DFT results

According to revPBE+D3(BJ), Al3Ga2As3Sb2 [R3m] has a computed band gap of 0.00 eV.
According to r2SCAN+D3(BJ)-ATM, a (1 0 0) slab of RuSc3C4 [Immm] (4.9 Å film) has a computed band gap of 0.00 eV.
At the HSE06@PBE level, RuLaSrBaO6 [R3] shows a computed band gap of 2.22 eV.
In experiments on MgGeN2 (Pna21), the band gap is 4.28 eV (film, optical transmittance). According to HSE06 hybrid DFT, the (11-20) surface of MgGeN2 [P3m1] (9.6 Å film) has a computed band gap of 1.97 eV.
When bulk TiZrO4 (alloy, Pbcn) is measured, the band gap is 3.65 eV (diffuse reflectance at room temperature). At the DFT (PBE) level, a (0 0 1) slab of TiZrO4 [P21] (15.4 Å film) shows a computed band gap of 2.63 eV.
As measured, BN (hexagonal (hBN), P63/mmc) has an optical gap of 5.9 eV (electron energy loss spectroscopy). At the HSE06@PBE level, BN [Fmm2] shows a computed band gap of 4.61 eV.
At the DFT (PBE) level, a (10-10) slab of AlCo2Si2 [P-3m1] (10.2 Å film) shows a computed band gap of 0.00 eV.
At the DFT (PBE) level, a (0 1 0) slab of Ti7ZrN4 [Amm2] (7.0 Å film) shows a computed band gap of 0.00 eV.
According to HSE06@PBE, the (110) surface of KInS2 [I-42d] (7.6 Å film) has a computed band gap of 3.17 eV.
At the HSE06@PBE level, MgCdSSe [P3m1] shows a computed band gap of 2.65 eV.
At the DFT (PBEsol) level, Ag2SbPS6 [Cm] shows a computed band gap of 0.61 eV.
According to DFT (PBE), a (11-20)-oriented film of Al2CTe (about 7 Å thick (on the ordered crystal's own axes)) has a computed band gap of 0.83 eV.